According to SevenNet-l3i5 (machine-learned potential), Sn4P5 (space group C2/m) (remark: doubtful: it relaxed to a cell whose proportions differ from the given one's by over 8%; without LO-TO splitting) has a highest zone-center phonon of 289 cm⁻¹.

At the r²SCAN level, CaNi2GeSi (space group P4/nmm) (on the lattice of CaPt2GeSi) shows a density of states within about 0.2 eV of the Fermi level of 0.579 states/eV per atom.

According to PET-OMat-S (machine-learned potential), TaCo2 (space group C2/m) has a volume of 12.8 Å³ per atom. Measurements on TaCo2 (Fd-3m) find a volume of 12.59 Å³/atom (diffraction).

At the vdW-DF-cx level, Nb₂BiTe₃ (space group P3̄m1, no. 164) shows a volume of 25.1 Å³ per atom.

At the r2SCAN+D3(BJ) level, orthorhombic CuGeO₃ (under +1.5% shear between [001] and [100]) shows a largest spin moment on one atom of 0.689 μB, an energy relative to the unstrained cell of 0.159 meV/atom and a shear stress of 0.396 GPa.

According to PET-OMat-S (machine-learned potential), SnIrHf (space group P6̄2m, no. 189) has a volume of 19.3 Å³ per atom.

At the PBEsol+DMFT level, HfRhCoGa (space group F-43m) (+1.2% shear strain between [110] and [001]) shows a theoretical band gap of 0.00 eV.

According to r2SCANh, CdTe₂O₅ (space group C2/c, no. 15) has a theoretical smallest direct gap of 3.547 eV.

According to PET-MAD-S 1.6 (machine-learned potential), Mo₆PbC₃Ge₄ (space group R3m, no. 160) has a lowest optical phonon at the zone centre (negative if imaginary) of -46.68 cm⁻¹.

At the r2SCAN+D3(BJ) level, NiSe₂ (space group P6₃mc, no. 186) shows a volume of 18.5 Å³ per atom. When NiSe2 (Pa-3) is measured, the volume is 17.67 Å³/atom (diffraction).

According to GGA-PBEsol, Ti4SnC2Se (space group P-6m2) (at 5 GPa) has a volume of 13.4 Å³ per atom.

At the DD-RSH-CAM level, ZnHg₂MgTe₄ (space group P4̄m2, no. 115) (uniaxial [001] strain of +1%, laterally clamped) shows a theoretical band gap of 1.26 eV.